Crystal, Symmetry, System, measured, Theory, Remark, Result
CdI2-type VCl2, -, -, "a = 3.6, c = 5.84 Å (CdI2 type, 298 K)", PBE0, -, lattice constant a 3.605 Å; lattice constant c 6.755 Å
3C-Ag, -, -, "shear modulus 30.3 GPa (293 K, isotropic aggregate), Young's modulus 76 GPa (fcc, annealed), Poisson's ratio 0.37 (fcc, annealed), C11 124 GPa (fcc, 298 K), C12 89.7 GPa (fcc, single crystal, 298 K)", vdW-DF-cx, -, isotropic shear modulus 34.5 GPa; isotropic Young's modulus 94.3 GPa; isotropic Poisson's ratio 0.365; elastic constant C11 140 GPa; elastic constant C12 104 GPa; elastic constant C13 104 GPa
Cs2Hg3I8, Cm, -, -, hybrid DFT (HSE06), it relaxed far from the starting structure, theoretical band gap 2.82 eV
DyFeO3, Pnma, -, "volume 11.31 Å³/atom (293 K, diffraction)", hybrid DFT (HSE06), -, volume 11.2 Å³ per atom
perovskite BaZrS3, Pnma, on the r2SCAN+rVV10 structure, band gap 1.94 eV (powder), DD-RSH-CAM with spin-orbit coupling, -, theoretical band gap 1.94 eV
c-Zr3N4, I-43d, -, volume 10.94 Å³/atom (diffraction), revPBE+D3, -, volume 10.7 Å³ per atom
rocksalt ThC, Fm-3m, -, "formation enthalpy -29.6 kcal/mol (298.15 K, combustion calorimetry)", BLYP, -, formation energy -0.36 eV per atom
LiSrAlF6, P-31c, -, -, vdW-DF2, -, volume 13.4 Å³ per atom